{"formula": "Mn4O11Sr4", "sg": "#38", "xc": "DFT (PBEsol)", "maximum magnetic moment on an individual atom [μB]": 2.50, "saturation magnetization [T]": 0.00, "energy change from FM to the most stable non-FM ordering [meV per magnetic atom]": -254}
{"formula": "FeO3Pb", "sg": "#62", "lab value": "FeO3Pb (charge-ordered orthorhombic perovskite superstructure, Cmcm): ordered moment 3.8 μB (for Fe, 2 K, neutron powder diffraction)", "xc": "r²SCAN+U", "maximum magnetic moment on an individual atom [μB]": 3.93, "saturation magnetization [T]": 0.00, "magnitude of the spin polarisation of the Fermi-level density of states [%]": 0.0, "energy change from FM to the most stable non-FM ordering [meV per magnetic atom]": -154}
{"formula": "CoCu2O5Si", "sg": "#12", "xc": "r²SCAN+U", "maximum magnetic moment on an individual atom [μB]": 2.61, "saturation magnetization [T]": 0.00, "energy change from FM to the most stable non-FM ordering [meV per magnetic atom]": -9}
{"formula": "Ca2Ni", "sg": "#164", "xc": "DFT (r2SCAN)", "maximum magnetic moment on an individual atom [μB]": 0.13, "saturation magnetization [T]": 0.01, "magnitude of the spin polarisation of the Fermi-level density of states [%]": 18, "energy change from FM to the most stable non-FM ordering [meV per magnetic atom]": 1.5}
{"formula": "Cl6Li2Tc", "sg": "#12", "xc": "r²SCAN+rVV10", "remark": "the magnetic order is undecided", "maximum magnetic moment on an individual atom [μB]": 1.85, "saturation magnetization [T]": 0.00, "magnitude of the spin polarisation of the Fermi-level density of states [%]": 0.0, "energy change from FM to the most stable non-FM ordering [meV per magnetic atom]": -3}
{"formula": "ClFeHO", "sg": "#36", "xc": "DFT (r2SCAN)", "maximum magnetic moment on an individual atom [μB]": 3.37, "saturation magnetization [T]": 0.00, "energy change from FM to the most stable non-FM ordering [meV per magnetic atom]": -4}
{"formula": "γ-Co2O4Si", "lab value": "Co2O4Si (orthorhombic, Pnma): ordered moment 3.3 μB (for Co, 4.2 K)", "xc": "r²SCAN+U+rVV10", "remark": "the magnetic order is undecided", "maximum magnetic moment on an individual atom [μB]": 2.62, "saturation magnetization [T]": 1.04, "energy change from FM to the most stable non-FM ordering [meV per magnetic atom]": 0.0}
{"formula": "LaMn2O6Y", "sg": "#146", "xc": "r²SCAN+U", "maximum magnetic moment on an individual atom [μB]": 3.79, "saturation magnetization [T]": 0.79, "energy change from FM to the most stable non-FM ordering [meV per magnetic atom]": 63}
{"formula": "MnO4Tc", "sg": "#65", "xc": "DFT (r2SCAN)", "maximum magnetic moment on an individual atom [μB]": 2.42, "saturation magnetization [T]": 0.00, "energy change from FM to the most stable non-FM ordering [meV per magnetic atom]": -118}
{"formula": "CuF8Pb", "sg": "#12", "xc": "DFT (r2SCAN)", "maximum magnetic moment on an individual atom [μB]": 0.63, "saturation magnetization [T]": 0.00, "energy change from FM to the most stable non-FM ordering [meV per magnetic atom]": -2}
{"formula": "NiO3Re", "sg": "#163", "xc": "r²SCAN+U", "maximum magnetic moment on an individual atom [μB]": 1.64, "saturation magnetization [T]": 0.00, "energy change from FM to the most stable non-FM ordering [meV per magnetic atom]": -32}
{"formula": "K2NiF4-type FeO4Sr2", "lab value": "ordered moment 2.65 μB (for Fe, 1.8 K, neutron powder diffraction)", "xc": "r²SCAN+U", "remark": "the magnetic order is undecided", "maximum magnetic moment on an individual atom [μB]": 3.48, "saturation magnetization [T]": 0.50, "magnitude of the spin polarisation of the Fermi-level density of states [%]": 100, "energy change from FM to the most stable non-FM ordering [meV per magnetic atom]": 3}
{"formula": "Pd3I2O12", "sg": "C2", "xc": "r²SCAN+rVV10", "maximum magnetic moment on an individual atom [μB]": 1.24, "saturation magnetization [T]": 0.00, "energy change from FM to the most stable non-FM ordering [meV per magnetic atom]": -31}
{"formula": "NiO2Rb", "sg": "#122", "xc": "r²SCAN+U", "maximum magnetic moment on an individual atom [μB]": 1.80, "saturation magnetization [T]": 0.00, "energy change from FM to the most stable non-FM ordering [meV per magnetic atom]": -217}
{"formula": "Fe2Ga9Gd2Ru3", "sg": "#139", "xc": "DFT (r2SCAN)", "maximum magnetic moment on an individual atom [μB]": 7.07, "saturation magnetization [T]": 0.00, "magnitude of the spin polarisation of the Fermi-level density of states [%]": 0.0, "energy change from FM to the most stable non-FM ordering [meV per magnetic atom]": -39}
{"formula": "VMoO5", "sg": "P4/nmm", "lab value": "VMoO5 (P4/n): ordered moment 0.41 μB (for V, 2 K, neutron powder diffraction)", "xc": "r²SCAN+U", "maximum magnetic moment on an individual atom [μB]": 0.66, "saturation magnetization [T]": 0.00, "energy change from FM to the most stable non-FM ordering [meV per magnetic atom]": -22.9}
{"formula": "LaO6OsTi", "sg": "#216", "xc": "DFT (r2SCAN)", "maximum magnetic moment on an individual atom [μB]": 1.03, "saturation magnetization [T]": 0.00, "magnitude of the spin polarisation of the Fermi-level density of states [%]": 0.0, "energy change from FM to the most stable non-FM ordering [meV per magnetic atom]": -185.5}
{"formula": "Ba3BrEu2O5", "sg": "#47", "xc": "r²SCAN+rVV10", "remark": "the magnetic order is undecided", "maximum magnetic moment on an individual atom [μB]": 6.24, "saturation magnetization [T]": 0.00, "magnitude of the spin polarisation of the Fermi-level density of states [%]": 0.0, "energy change from FM to the most stable non-FM ordering [meV per magnetic atom]": -2}
{"formula": "MnMoNd2O6", "sg": "#14", "xc": "r²SCAN+U", "remark": "4f moments left out", "maximum magnetic moment on an individual atom [μB]": 4.16, "saturation magnetization [T]": 0.00, "energy change from FM to the most stable non-FM ordering [meV per magnetic atom]": -19}
{"formula": "KCuVO4", "sg": "C2/c", "xc": "DFT (r2SCAN)", "maximum magnetic moment on an individual atom [μB]": 0.60, "saturation magnetization [T]": 0.00, "energy change from FM to the most stable non-FM ordering [meV per magnetic atom]": -20.2}
{"formula": "Mn3N4", "sg": "#227", "xc": "DFT (r2SCAN)", "maximum magnetic moment on an individual atom [μB]": 2.83, "saturation magnetization [T]": 1.53, "magnitude of the spin polarisation of the Fermi-level density of states [%]": 99, "energy change from FM to the most stable non-FM ordering [meV per magnetic atom]": 17.2}
{"formula": "CrO6V4", "sg": "#1", "xc": "hybrid DFT (HSE06)", "maximum magnetic moment on an individual atom [μB]": 2.41, "saturation magnetization [T]": 0.00, "energy change from FM to the most stable non-FM ordering [meV per magnetic atom]": -232}
{"formula": "Co7Ir", "sg": "Fm-3m", "xc": "DFT (r2SCAN)", "maximum magnetic moment on an individual atom [μB]": 2.02, "saturation magnetization [T]": 1.80, "magnitude of the spin polarisation of the Fermi-level density of states [%]": 50, "energy change from FM to the most stable non-FM ordering [meV per magnetic atom]": 142}
{"formula": "MnCoSn", "sg": "P63/mmc", "lab value": "saturation moment per atom 0.7 μB (Ni2In type)", "xc": "DFT (PBE)", "maximum magnetic moment on an individual atom [μB]": 3.16, "saturation magnetization [T]": 0.97, "magnitude of the spin polarisation of the Fermi-level density of states [%]": 19, "energy change from FM to the most stable non-FM ordering [meV per magnetic atom]": 4}